With AM05, we obtain for Cd at the Si position in ZrSiO₄ in I4₁/amd (site fraction 1/6) a total spin moment per cell of 2 μ_B and a highest spin moment of any atom of 0.429 μ_B.
With r2SCAN+D3(BJ), we obtain for Ga substituting for In in CuInSn2 in P4/mmm (25% Ga) (remark: doubtful: the k-mesh, or the interpolation on it, may be too coarse) a DOS within ~0.4 eV of E_F of 0.385 states/eV per atom.
With HSE06 hybrid DFT, we obtain for a (112̄0) thin film of Ga₄N₃P (~8 Å thick, indexed on the ordered crystal's axes, outermost P replaced by As) a theoretical direct band gap of 1.257 eV.
Calculations on Cu₅Hg₂Al in Fmmm with HISS yield a DOS within ~0.4 eV of E_F of 0.196 states/eV per atom.
Calculations on a neutral Al-on-As antisite (site 1 of 3) in Ga₂Al₅P₄As₃ in R3m (simulation box of 42 atoms) with r2SCAN+rVV10 yield a theoretical largest eigenvalue gap in the neighborhood of the Fermi level of 0.348 eV and a theoretical gap between the highest occupied and lowest unoccupied levels of 0.000 eV.
Calculations on Cl at the S position in AgCu₂GaS₄ in I4̄2m (site fraction 1/16) with r2SCAN meta-GGA yield a DOS within ~0.4 eV of E_F of 0.589 states/eV per atom.
With Tersoff (force field), we obtain for SiGe2 in C2221 a modulus of rigidity (Hill average) of 24.47 GPa, a Hill-averaged Young's modulus of 59.29 GPa, an isotropic Poisson ratio (VRH) of 0.212, a Vickers hardness H_V from an empirical formula of 3.695 GPa, a longitudinal wave velocity of the polycrystalline aggregate of 3.779 km/s and a transverse elastic wave velocity in the polycrystal of 2.285 km/s.
With DFT (PBEsol), we obtain for the (110) surface of Ni₃Fe in P4/mmm (t_film = 3.5 Å) a vacuum work function of 4.87 eV.
Calculations on the (112̄0) surface of RaPbTeO₆ in P312 (t_film = 5.5 Å) with r2SCAN+rVV10 yield a theoretical direct band gap of 2.014 eV.
With DFT (PBEsol), we obtain for Cu at the Co position (8-fold site) in Co₅Si₃ in P6₃/mcm (site fraction 1/20) a DOS within ~0.4 eV of E_F of 0.936 states/eV per atom, a spin polarization near the Fermi level of -30.60 %, a total spin moment per cell of 7.769 μ_B and a highest spin moment of any atom of 0.621 μ_B.
With DFT (PBEsol), we obtain for a neutral N monovacancy (site 5 of 5) in Al₃B₂N₅ in R3m (simulation box of 40 atoms) (remark: doubtful: the moment doesn't fit the electron count, so bands are partly filled on this k-mesh) a total spin moment per cell of 0.875 μ_B and a highest spin moment of any atom of 0.046 μ_B.
Calculations on Br substituting for Te in Ca3NTe in R-3m (1 in 7) with r2SCAN meta-GGA yield a DOS within ~0.4 eV of E_F of 0.361 states/eV per atom.
Calculations on the (001) surface of IrInO₄ in P2/c (t_film = 7.9 Å) with DFT (PBEsol) yield a DOS within ~0.2 eV of E_F of 0.699 states/eV per atom.
Experimentally, bulk Li2CdSiS4 (orthorhombic, Pmn21) has a band gap of 3.76 eV. Calculations on the (100) surface of Li₂CdSiS₄ in I4̄ (t_film = 5.6 Å) with HSE06 hybrid DFT yield a theoretical direct band gap of 3.761 eV.
Calculations on Rb2Na4AsP in Pmm2 with DFT-LDA (remark: doubtful: it includes the strain energy of another functional's geometry) yield an alloy formation enthalpy from the Pmmn parent compounds RbNa₂P and RbNa₂As of 0.821 meV per atom.
With DFT (PBEsol), we obtain for Nb8In in I4/mmm an elastic constant C33 of 253.9 GPa, an elastic constant C44 of 54.07 GPa, an isotropic Poisson ratio (VRH) of 0.389, a longitudinal wave velocity of the polycrystalline aggregate of 5.049 km/s, a transverse elastic wave velocity in the polycrystal of 2.151 km/s and a Debye temperature Θ_D from the average sound velocity of 276.6 K.
With HSE06 hybrid DFT, we obtain for Ag at the Cu position in Ba₂Cu₂Cd₂S₅ in C2/m (site fraction 1/6) (remark: doubtful: it includes the strain energy of another functional's geometry) a substitutional energy of 0.33 eV.
With TPSSh, we obtain for Sn substituting for V in CaV2O6 in C2/m (1 in 6) (remark: doubtful) a theoretical largest eigenvalue gap in the neighborhood of the Fermi level of 1.896 eV.
Experiment gives BiSeBr (Pnma) a smallest direct gap of 1.54 eV (film, room-temperature photoluminescence peak). Calculations on BiSeBr in P3m1 with sX-LDA yield a theoretical direct band gap of 1.745 eV and a reciprocal of the direction-averaged inverse hole effective mass of 0.977 m_e.
With r2SCAN meta-GGA, we obtain for the (110) surface of Sc5FeZn4 in P4/mmm (6.8 Å film) (remark: doubtful) a vacuum work function of 3.93 eV.
Calculations on TiV₂Si₆ in C222 with r2SCAN meta-GGA yield an a of 4.603 Å, a b of 7.936 Å, a unit-cell parameter c of 6.387 Å, a theoretical density of 4.530 g/cm³, a mean nearest-neighbour (NN) spacing of 2.489 Å and a shortest nearest-neighbor distance of 2.469 Å.
Calculations on Ag₄Au₅Cu₆ in R3 with EAM (force field) yield a highest zone-center phonon frequency of the computed cell of 219.4 cm^-1 and an alloy formation enthalpy from the P3̄m1 parent compounds Au₃Cu₂ and Ag₃Cu₂ of 14.62 meV per atom.
With r2SCAN meta-GGA, we obtain for S at the O position in Sc₉In₃O₂ in P3̄m1 (site fraction 1/4) an a of 6.396 Å, a unit-cell parameter c of 7.860 Å, an average bond length at the dopant site (6 nearest neighbors) of 2.408 Å and a ΔV/V (per-atom volumes) of 4.013 %.
With PET-OMat-S (machine-learned potential), we obtain for the (100) surface of BaTiNiAs2 in I-4m2 (6.0 Å film) a surface energy σ of 1.05 J m⁻².
Calculations on a neutral Sn-on-Au antisite in AuCu₄Sn₃ in Pmm2 (32-atom supercell, elemental reference states) with r2SCAN+SOC yield a formation energy of -0.52 eV.
With r2SCAN meta-GGA, we obtain for a neutral Pd monovacancy (10-fold site) in pašavaite (Pd₃Pb₂Te₂) (simulation box of 28 atoms) a mean outward displacement of first-shell atoms from the defect site of -0.081 Å and a greatest distance moved by any host atom of 0.294 Å.
Calculations on Pt₂Au₂Cu₃ in P1̄ with DFT (PBEsol) (remark: doubtful: it relaxed to a cell whose proportions differ from the given one's by over 8%) yield a DOS within ~0.2 eV of E_F of 0.402 states/eV per atom, a modulus of rigidity (Hill average) of 47.12 GPa, a Hill-averaged Young's modulus of 130.9 GPa, an isotropic Poisson ratio (VRH) of 0.389, a longitudinal wave velocity of the polycrystalline aggregate of 3.983 km/s and a transverse elastic wave velocity in the polycrystal of 1.698 km/s.
With HSE06@PBE, we obtain for a sheet of CdCl2 in R-3m (3 layers) a conduction band minimum below the vacuum level of 3.90 eV.
With PBEsol+DMFT, we obtain for a neutral Sr-on-Rh antisite (site 3 of 3) in Sr2Rh4NiSb3 in P-4m2 (30-atom cell) a largest screened d-shell local moment in the paramagnetic phase of 0.367 μ_B and a largest equal-time local magnetic moment of any d shell of 1.147 μ_B.
Calculations on Ta at the Mo position in A15 Mo₃Sn in Pm3̄n (site fraction 1/24) with HSE06 hybrid DFT yield a DOS within ~0.4 eV of E_F of 0.459 states/eV per atom.
Calculations on Zr₆Ru₂LiZn₃ in I4mm with r2SCAN+SOC yield a ΔE_f of -0.35 eV per atom.
Calculations on Y₂Pt in Pnma with vdW-DF3-opt1 yield a DOS within ~0.4 eV of E_F of 0.932 states/eV per atom.